isoferroplatinum (Pt3Fe) was studied in PW91 (remark: not the ground state), where its net moment equals 1.07 μB per atom. Measurements on Fe0.25Pt0.75 (alloy, Fm-3m) find a saturation moment per atom of 0.94 μB (4.2 K, magnetization).
AsTaO4 (Pnna) was studied in PBE, where its energy of formation equals -2.13 eV per atom.
WTi2VSi4 (tungsten titanium vanadium silicide) (Pmm2) (-2.25% biaxial strain in the (001) plane) was studied in PBE, where its longest distance from Si to its first shell of neighbours equals 3.053 Å and its strain normal to the (001) plane equals 3.000 %.
Within PBE, cubic NiO (remark: not the ground state; doubtful) is found to have a density of states within about 0.2 eV of the Fermi level of 0.562 states/eV per atom, a spin polarisation near the Fermi level of 8.41 %, a Young's modulus (Hill average) of 138.8 GPa, an elastic constant C11 of 224.6 GPa, an elastic constant C12 of 141.8 GPa and a Poisson's ratio (Hill average) of 0.363. As measured, it has a Young's modulus of 231.9 GPa (single crystal, 298 K), a C11 of 270 GPa, a C12 of 125 GPa (298 K, ultrasonic) and a Poisson's ratio of 0.28 (single crystal, 298 K).
Within r²SCAN, a sheet of Hf3S4Se2 (+0.75% biaxial strain in its plane) is found to have a hole mass (harmonic mean over directions) of 0.242 m_e, an energy relative to the unstrained cell of 1.203 meV/atom and a mean in-plane stress, positive in tension of 0.729 N/m.
Li2BiSbO6 (R3) was studied in PET-MAD-S 1.6+D3(BJ) (machine-learned potential) (remark: without LO-TO splitting), where its top optical phonon equals 736 cm⁻¹.
Ni3Zn3Pb2 (Pmm2) (on the lattice of Ni3Zn3Sn2) was studied in PBE, where its density of states within about 0.2 eV of the Fermi level equals 0.446 states/eV per atom.
A sheet of HfTiSe2Te2 was studied in PBE (remark: doubtful), where its density of states within about 0.2 eV of the Fermi level equals 0.281 states/eV per atom.
Within MACE-MPA-0 (machine-learned potential), CdHgTe2 (Cm) (Cm order with 56% unlike pairs) is found to have an energy of formation of -0.34 eV per atom.
W4Se7S (Cm) was studied in PBE0@PBE, where its calculated band gap equals 1.92 eV.
Within LDA, the Zr-Co-Ag compound Zr2CoAg (Amm2) is found to have a density of states within about 0.2 eV of the Fermi level of 0.860 states/eV per atom and a mean Fermi velocity of 2.154 10⁵ m/s.
Within MEAM (force field), the Co-Cu compound CoCu (P3m1) (-1.5% biaxial strain in the (0001) plane) is found to have a volume of 11.3 Å³ per atom.
Within PBE+D3(BJ), BiAlTa2Se8 (bismuth aluminum tantalum selenide) (P2) is found to have an energy of formation of -0.58 eV per atom.
Within PBEsol, the Mg-Pb compound MgPb (Pmma) (+3% biaxial strain in the (001) plane) is found to have a density of states within about 0.2 eV of the Fermi level of 0.427 states/eV per atom and a mean in-plane stress, positive in tension of 1.053 GPa.
VHfCN (P4/mmm) was studied in RPBE (remark: doubtful), where its net moment equals 0.31 μB per atom.
rock-salt NaI was studied in r²SCAN, where its melting point equals 871.7 K. In the lab, NaI (Fm-3m) shows a melting point of 662 °C.
ordered AlAs0.5Sb0.5 (P-4m2) was studied in PBEsol, where its elastic constant C33 equals 91.85 GPa, its elastic constant C44 equals 42.20 GPa, its Poisson's ratio (Hill average) equals 0.272, its Vickers hardness (empirical estimate) equals 5.010 GPa, its longitudinal speed of sound in a polycrystal equals 5.145 km/s and its transverse speed of sound in a polycrystal equals 2.880 km/s.
GeBi2Sb2Te7 (P-3m1) was studied in LDA, where its shear modulus (Hill average) equals 29.15 GPa, its Young's modulus (Hill average) equals 71.62 GPa, its elastic constant C11 equals 89.57 GPa, its elastic constant C12 equals 20.03 GPa and its elastic constant C13 equals 30.29 GPa.
the Fe-Co-Pt compound Fe3Co4Pt (I4/mmm) was studied in RPBE, where its density of states within about 0.2 eV of the Fermi level equals 0.611 states/eV per atom, its spin polarisation near the Fermi level equals -46.60 % and its largest spin moment on one atom equals 2.826 μB.
Within PET-OMAD-S (machine-learned potential), Pb3C2Ge (P3m1) is found to have a shear modulus (Hill average) of 19.09 GPa, a Young's modulus (Hill average) of 51.99 GPa, an elastic constant C11 of 85.72 GPa, an elastic constant C12 of 45.47 GPa, an elastic constant C13 of 52.28 GPa and an elastic constant C33 of 93.10 GPa.
Within PET-MAD-S 1.6 (machine-learned potential), KNa5S6 (Amm2) (remark: without LO-TO splitting) is found to have a top optical phonon of 493 cm⁻¹.
Within PBE, MgZn2O3 (magnesium zinc oxide) (P-3m1) (at 9 GPa) is found to have a change in volume of -4.887 %.
HfFeAs (hafnium iron arsenide) (Pnma) was studied in PBE, where its lattice constant a equals 6.401 Å, its lattice constant b equals 3.893 Å and its lattice constant c equals 7.204 Å.
the Re-Mn-Pt compound Re3Mn3Pt2 (P-6m2) was studied in PET-OMat-S (machine-learned potential), where its elastic constant C44 equals 126.7 GPa.